{"compound": "InScYN3", "space_group": "I4mm", "method": "PBE", "computed band gap [eV]": 0.66}
{"compound": "MoSTe", "space_group": "F-43m", "method": "LDA", "computed band gap [eV]": 0.00}
{"compound": "scheelite WSrO4", "method": "PET-OMAD-S (machine-learned potential)", "remark": "without LO-TO splitting", "highest optical phonon frequency at Γ [cm^-1]": 906, "experimental value": "highest zone-centre phonon = 921 cm⁻¹ (room-temperature Raman scattering)"}
{"compound": "YLaO3", "space_group": "P3m1", "system": "pressurized to 3 GPa", "method": "LDA", "remark": "doubtful", "harmonic mean of the directional hole effective masses [m_e]": 1.113}
{"compound": "cubic ZnS", "method": "PBEsol", "bulk modulus B [GPa]": 80, "experimental value": "bulk modulus = 76.9 GPa (sphalerite)"}
{"compound": "HfSiC2", "space_group": "R3m", "system": "biaxial ε∥ = +2.4%, (0001) plane", "method": "r2SCAN", "remark": "doubtful", "harmonic mean of the directional hole effective masses [m_e]": 1.071}
{"compound": "hcp Mg", "system": "pressurized to 2 GPa", "method": "PET-OMAD-S (machine-learned potential)", "volume per atom [Å3/atom]": 21.3, "experimental value": "Mg (P63/mmc) at ambient pressure: volume = 23.79 Å³/atom (diffraction)"}
{"compound": "MoTiN2", "space_group": "P-6m2", "method": "PBEsol", "remark": "doubtful", "c-axis Drude plasma frequency [eV]": 1.411}